Simulation summary

crystal  space group  case  experiment  functional  remark  result
monoclinic Ti4TaGa4Al  C2/m, monoclinic  uniaxial [001] strain of +2%  -  SevenNet-l3i5 (machine-learned potential)  -  average volume per atom 16.1 Å^3/atom
tetragonal Na2La2Zr3O10  I4/mmm, tetragonal  P = 2 GPa  -  DFT-PBEsol  -  electron effective mass m* 0.79 m_0
rhombohedral MgGeN2  R3m, rhombohedral  -  -  MACE-MPA-0 (machine-learned potential)  -  shear modulus (VRH average) 64.12 GPa; VRH Young's modulus 163.9 GPa; C11 238.6 GPa; C12 75.78 GPa; C13 50.35 GPa; C33 277.6 GPa
orthorhombic HfVB2  Pmn2_1, orthorhombic  using the HfTiB2 cell parameters  -  DFT-PBE  -  density of states N(E) averaged over approximately E_F ± 0.2 eV 0.434 states/eV per atom
alpha-MgCl2  R-3m, rhombohedral  P = 4 GPa  MgCl2 (R-3m) at ambient pressure: volume 21.88 Å³/atom (diffraction)  r2SCAN+rVV10  -  average volume per atom 19.6 Å^3/atom
tetragonal VTiTaC3  I4mm, tetragonal  (001) biaxial strain, ε_∥ = +1.6%, ε_⊥ = 0  -  DFT-PBEsol  -  mean nearest-neighbour (NN) spacing 2.094 Å; smallest first-neighbour distance of titanium 2.072 Å; maximum distance from Ti to its first-shell neighbors 2.212 Å
TmFe2In  Fm-3m  -  -  r2SCAN+rVV10  -  density of states N(E) averaged over approximately E_F ± 0.2 eV 2.340 states/eV per atom; average Fermi velocity 1.285 10⁵ m/s; spin polarisation in the vicinity of the Fermi level -78.70 %; maximum spin magnetic moment on a single atom 2.949 Bohr magnetons
cubic Si7C  P-43m, cubic  ε_biax = -0.8% in the (111) plane  -  GFN1-xTB (tight binding)  -  density of states N(E) averaged over approximately E_F ± 0.2 eV 0.144 states/eV per atom; strain energy 1.705 meV per atom; average in-plane normal stress (+ tensile, − compressive) -1.768 GPa
orthorhombic BaSrCuO3  Imm2, orthorhombic  -  -  DFT-r2SCAN  -  density of states N(E) averaged over approximately E_F ± 0.2 eV 0.111 states/eV per atom
tetragonal ordered Cd0.5Zn0.5Te  P-4m2, tetragonal  +1.6% [001] uniaxial strain, lateral dimensions fixed  -  DFT-PBEsol  -  electron effective mass m* 0.07 m_0
WMoO6  -  sheet  -  DFT-PBE  -  calculated band gap 1.17 eV
Ag2CuGe  P3m1  at 5 GPa  -  DFT-r2SCAN  doubtful  average Fermi velocity 9.431 10⁵ m/s
GeHgTe2  R-3m  -  -  PET-MAD-S 1.6 (machine-learned potential)  -  average volume per atom 27.6 Å^3/atom
orthorhombic ordered RuGe0.5Si0.5  Pmn2_1, orthorhombic  -  -  DFT (LDA)  -  density of states N(E) averaged over approximately E_F ± 0.2 eV 0.709 states/eV per atom
tetragonal Pt4AgZnIn2  P4/mmm, tetragonal  -  -  DFT (LDA)  -  ρ 15.80 g/cm3; mean nearest-neighbour (NN) spacing 2.744 Å; a 4.060 Å; c-axis length 7.546 Å; average distance from the Zn site to its 12 nearest neighbors 2.768 Å
SnSi9  I-4  -  -  DFT (LDA)  -  average volume per atom 20.6 Å^3/atom